DFT results

ZrTiWSi6 in P2, -1.5% biaxial strain in the (001) plane
functional: DFT (r2SCAN)
lattice constant a: 4.704 Å
lattice constant b: 6.490 Å
lattice constant c: 4.788 Å
density: 6.377 g/cm³
mean distance to the nearest neighbour: 2.523 Å
shortest distance from W to its first shell of neighbours: 2.547 Å

trigonal PtNi in No. 156
functional: DFT (PBE)
lattice constant a: 2.707 Å
lattice constant c: 12.85 Å
density: 15.50 g/cm³
mean distance to the nearest neighbour: 2.572 Å
shortest distance from Ni to its first shell of neighbours: 2.454 Å
longest distance from Ni to its first shell of neighbours: 2.707 Å

rhombohedral Ba2N (dibarium nitride) in No. 166
functional: DFT (PBE)
lattice constant a: 4.024 Å
lattice constant c: 22.73 Å
density: 4.511 g/cm³
mean distance to the nearest neighbour: 2.760 Å
shortest distance from Ba to its first shell of neighbours: 2.760 Å
longest distance from Ba to its first shell of neighbours: 2.760 Å
expt.: a = 4.029, c = 22.425 Å (293 K)

LuF3 in P-3m1, -2.4% uniaxial strain along [0001]
functional: DFT (PBE)
remark: doubtful
lattice constant a: 3.882 Å
lattice constant c: 4.150 Å
mean distance to the nearest neighbour: 2.180 Å
shortest distance from Lu to its first shell of neighbours: 2.075 Å
longest distance from Lu to its first shell of neighbours: 2.285 Å

InAl5P6 in Cm
functional: DFT (PBE)
lattice constant a: 20.46 Å
lattice constant b: 3.935 Å
lattice constant c: 6.462 Å
density: 2.780 g/cm³
mean distance to the nearest neighbour: 2.392 Å
β of the conventional cell: 90.04 °

monoclinic SnPb2Mn2O8 in No. 5
functional: PBE+U
lattice constant a: 9.322 Å
lattice constant b: 6.452 Å
lattice constant c: 7.563 Å
β of the conventional cell: 108.3 °

trigonal Al4TeSe2S in No. 156, -1.6% uniaxial deformation along [1-100]
functional: PBE+D3(BJ)
lattice constant a: 3.729 Å
lattice constant c: 16.40 Å
density: 3.543 g/cm³
mean distance to the nearest neighbour: 2.460 Å
shortest distance from Te to its first shell of neighbours: 2.597 Å
longest distance from Te to its first shell of neighbours: 2.602 Å

CoNiTi2O6 in R3, +1% uniaxial strain along [0001]
functional: DFT (PBEsol)
lattice constant a: 4.997 Å
lattice constant c: 13.78 Å
density: 5.170 g/cm³
mean distance to the nearest neighbour: 1.905 Å
shortest distance from Ti to its first shell of neighbours: 1.874 Å
longest distance from Ti to its first shell of neighbours: 2.098 Å

hexagonal W2Zr3Si3 in No. 193
functional: DFT (PBEsol)
lattice constant a: 7.672 Å
lattice constant c: 5.233 Å
density: 9.034 g/cm³
mean distance to the nearest neighbour: 2.664 Å
shortest distance from Si to its first shell of neighbours: 2.679 Å
longest distance from Si to its first shell of neighbours: 3.042 Å

orthorhombic WTiSi4 in No. 38, under biaxial strain of +1.6% in the (001) plane
functional: DFT (PBE)
lattice constant a: 3.956 Å
lattice constant b: 3.435 Å
lattice constant c: 12.77 Å
density: 6.586 g/cm³
mean distance to the nearest neighbour: 2.590 Å
shortest distance from Ti to its first shell of neighbours: 2.663 Å

columbite titania, under biaxial strain of +2.4% in the (010) plane
functional: DFT (PBEsol)
lattice constant a: 4.650 Å
lattice constant b: 5.371 Å
lattice constant c: 5.003 Å
density: 4.245 g/cm³
mean distance to the nearest neighbour: 1.892 Å
shortest distance from Ti to its first shell of neighbours: 1.892 Å
expt.: TiO2 (Pbcn): a = 4.531, b = 5.501, c = 4.906 Å (powder, on the paper's own axes); unstrained TiO2 (columbite TiO2-II, Pbcn): density = 4.33 g/cm³

δ3-molybdenum mononitride, -3% uniaxial deformation along [0001]
functional: DFT (r2SCAN)
lattice constant a: 5.797 Å
lattice constant c: 5.473 Å
density: 9.171 g/cm³
mean distance to the nearest neighbour: 2.129 Å
shortest distance from Mo to its first shell of neighbours: 2.118 Å
longest distance from Mo to its first shell of neighbours: 2.202 Å
expt.: unstrained MoN (P63mc): a = 5.737, c = 5.619 Å (diffraction); unstrained MoN (hexagonal): density = 9.18 g/cm³ (theoretical (full) density)